{"compound": "MgAl2HfO6", "space_group": "R3, no. 146", "method": "hybrid DFT (HSE06)", "calculated Eg (direct) [eV]": 6.998}
{"compound": "K5H4F", "space_group": "R-3m, no. 166", "system": "+3.6% shear, axes [0001] and [11-20]", "method": "r²SCAN0", "calculated Eg (direct) [eV]": 5.730}
{"compound": "YScAl2N4", "space_group": "C2/m, no. 12", "system": "-1.2% equibiaxial strain in (010)", "method": "HSE12s", "calculated Eg (direct) [eV]": 2.964}
{"compound": "BaWSe4", "space_group": "I41/amd, no. 141", "system": "+2% equibiaxial strain in (001)", "method": "LAK", "calculated Eg (direct) [eV]": 1.391}
{"compound": "BaHBrCl", "space_group": "Pm", "system": "+1% biaxial strain in the (001) plane, other dimensions held", "method": "DFT-LDA", "calculated Eg (direct) [eV]": 4.696}
{"compound": "ScZn2SbO6", "space_group": "R3", "system": "+3.6% uniaxial strain along [0001], other dimensions held", "method": "DD-RSH-CAM", "calculated Eg (direct) [eV]": 5.618}
{"compound": "InGaPAs", "space_group": "R3m", "method": "EV93", "calculated Eg (direct) [eV]": 0.498}
{"compound": "Li4OI2", "space_group": "I4/mmm, no. 139", "method": "r²SCAN-L", "calculated Eg (direct) [eV]": 4.954}
{"compound": "orthorhombic SiS2", "space_group": "Ibam", "system": "-0.5% uniaxial strain along [100]", "method": "rev-vdW-DF2", "calculated Eg (direct) [eV]": 2.892}
{"compound": "BaZrO3", "space_group": "R-3c", "experimental value": "BaZrO3 (cubic perovskite, Pm-3m): smallest direct gap 4.86 eV (UV-visible transmittance)", "method": "GW (G₀W₀@HSE06)", "calculated Eg (direct) [eV]": 5.161}
{"compound": "SrPb3Te4", "space_group": "Cmmm, no. 65", "method": "mBJ", "calculated Eg (direct) [eV]": 1.399}
{"compound": "HfW2O8", "space_group": "P-3m1", "system": "+1.6% biaxial strain in the (0001) plane, other dimensions held", "method": "LDA+SOC", "calculated Eg (direct) [eV]": 3.510}